Relaxed structures from a DFT study of W on Ce's site in CeO2 (Fm-3m)

They can include metastable forms and reference structures, such as a clean host or a free molecule. Learned potentials proposed many of the starting structures, and made any amorphous part.

A periodic cell (Ce19O40W, charge +3, atomic moments summing to 0.9 μB), relaxed in r2SCAN with forces of up to 0.28 eV/Å left:
60
Lattice="-2.7188 5.4377 8.1565 8.1565 5.4377 2.7188 -8.1565 5.4377 -2.7188" pbc="T T T"
O -7.087 6.587 -1.481
O -4.171 4.1 -1.343
O -4.18 6.823 -1.32
W -0.319 0.387 -0.059
Ce -2.849 2.845 0.005
Ce -0.03 5.421 0
Ce -5.507 5.456 0.018
Ce -2.741 8.121 -0.003
O -6.819 6.8 1.305
O -0.727 9.849 1.267
O 1.383 3.982 1.356
O -4.13 4.124 1.402
O -1.385 4.11 1.353
O 1.346 6.704 1.362
O -4.085 6.82 1.369
O -1.391 6.889 1.398
O 1.408 9.385 1.382
O -3.906 9.533 1.356
Ce -0.003 2.729 2.712
Ce 2.743 5.435 2.717
Ce -5.434 8.15 2.714
Ce -2.73 5.46 2.752
Ce 0.03 8.081 2.773
Ce -2.756 10.916 2.771
O 6.744 6.799 3.892
O -9.353 9.277 3.941
O -1.357 4.078 4.025
O -1.411 9.505 4.012
O -1.384 12.251 4.018
O 1.398 4.057 4.07
O -4.095 6.811 4.124
O 1.377 6.759 4.088
O 4.064 6.835 4.098
O -6.735 9.504 4.083
O -4.078 9.533 4.067
O 1.328 9.492 4.095
O -4.11 12.22 4.088
O -1.353 6.791 4.172
Ce -0.006 5.344 5.446
Ce -2.745 8.194 5.391
Ce -0.022 10.832 5.414
Ce -5.485 10.888 5.439
Ce -2.677 13.604 5.449
Ce 2.689 8.153 5.472
O 1.351 12.195 6.749
O 1.24 6.793 6.814
O -1.385 9.36 6.772
O 1.321 9.506 6.819
O -4.137 9.594 6.777
O -1.41 12.082 6.769
O -4.137 12.366 6.81
O -1.666 6.46 6.947
O -4.1 6.903 6.916
O 4.057 9.511 6.89
Ce 2.687 10.877 8.136
Ce -0.011 13.517 8.077
Ce -0.024 8.13 8.163
O 1.436 9.491 9.5
O 1.357 12.232 9.498
O 4.334 9.889 9.708
